Formula, Symmetry, Case, Method, Remark, Theoretical band gap [eV], observed
NiPtCuAl, Pmmm, on the lattice of AgPtCuAl, DFT-HSE06, -, 0.0, -
Li3Ti3Ir3SnSi2, Imm2, -, WC, -, 1.0, -
CsAuZrF6, C2, on the lattice of CsInZrF6, SCAN0, -, 4.6, -
TiRuW2N4, Pmm2, -, DFT-HSE06, -, 0.0, -
BPS4, I222, -, HSE06+D3, doubtful: it relaxed to a cell whose proportions differ from the given one's by over 8%, 3.4, "BPS4 (alloy, Ibam): band gap 3.3 eV (UV-vis-NIR spectroscopy)"
Y3Zn2CdIn6, C2/m, -, r²SCAN+D3(BJ)-ATM, -, 0.0, -
NaGaAs, C2/m, -, BEEF-vdW, doubtful: the gap is so narrow that the bands may be crossed or inverted, 0.1, -
Ba4N2HI, R-3m, +1.5% uniaxial strain along [0001], DFT-HSE06, -, 2.0, -
OsAsSe, P21/c, -, DD-RSH-CAM, -, 1.5, -
wurtzite CdSe, P63mc, "+1.5% uniaxial strain along [11-20], other dimensions held", TPSSh, -, 1.4, "unstrained CdSe (wurtzite, P63mc): band gap 1.75 eV (298 K)"
ordered Cs0.5Na0.5InBr2, P2/m, -, DFT-PBEsol, -, 1.7, -
Rh5Al3, Cmmm, -, DFT-HSE06, -, 0.0, -